compound & space group & case & experiment & functional & calculated minimum direct band gap [eV] \\
\hline
Pb$_{2}$SnS$_{2}$Se & #8 & - & - & SCAN & 0.555 \\
rhombohedral molybdenum disulfide & - & - & - & GW (G0W0@PBE) & 2.301 \\
BaPbZr$_{2}$O$_{6}$ & #38 & - & - & PBE0@PBE & 5.905 \\
Al$_{3}$B$_{5}$P$_{8}$ & #25 & - & - & hybrid DFT (HSE06) & 1.606 \\
ordered Ga$_{1.5}$Al$_{0.5}$O$_{3}$ & #8 & - & Ga1.5Al0.5O3 (alloy, monoclinic beta, C2/m): band gap 5.15 eV (film, XPS energy loss onset) & DFT-PBE & 2.473 \\
ordered ZnSe$_{0.8}$Te$_{0.2}$ & #119 & - & - & revPBE+D3(BJ) & 1.216 \\
Be$_{3}$ZnO$_{4}$ & #38 & shear strain of +3.6% between the [001] and [010] directions & - & RPBE & 3.724 \\
phenacite-type germanium nitride & - & relaxed from P63 & - & HSE06@PBE & 3.601 \\